Computed values

| formula | symmetry | case | observed | theory | remark | result |
|---|---|---|---|---|---|---|
| Ti2Al5Ag | Amm2 | - | - | HSE06 hybrid DFT | - | formation energy from the elements -0.3 eV per atom |
| ordered RbTa0.5Nb0.5O3 | Imm2, no. 44 | - | - | MACE-MPA-0 (machine-learned potential) | without LO-TO splitting | maximum zone-center phonon frequency (no LO-TO splitting) 842 cm^-1 |
| L12 Pt3In | - | ε_biax = +1.6% in the (111) plane | unstrained Pt3In (Pm-3m): volume = 15.86 Å³/atom (diffraction) | r²SCAN-L | - | volume 17 A^3/atom |
| AgCuZnSiSe4 | I-4, no. 82 | - | - | DFT (PBEsol) | - | harmonic average of the effective mass of holes over crystal directions 0.240 m_0 |
| PdAu2InSb | P3m1, no. 156 | - | - | MACE-MPA-0 (machine-learned potential) | doubtful: it relaxed to a cell whose proportions differ from the given one's by over 8% | lowest zone-center optical phonon frequency (negative if imaginary) 54.82 cm^-1 |
| InNbO4 | I-4m2 | - | - | r2SCAN meta-GGA | - | calculated bandgap energy 2.4 eV |
| B20 RuSi | - | ε_biax = -3% in the (111) plane | unstrained RuSi (cubic, T^4, P213): a = 4.7 Å, density = 8.3 g/cm³ | r2SCAN meta-GGA | - | unit-cell parameter a 4.648 Å; crystal density 8.559 g/cc; ⟨d_NN⟩ 2.361 Å; smallest first-neighbour distance of silicon 2.349 Å; distance from Si to its farthest first-shell neighbor 2.971 Å; out-of-plane strain ε_⊥ for the (111) orientation 2.048 % |
| Ag2InAlTe2Se2 | P1 | - | - | DFT (PBEsol) | - | CBM effective mass 0.06 m_0 |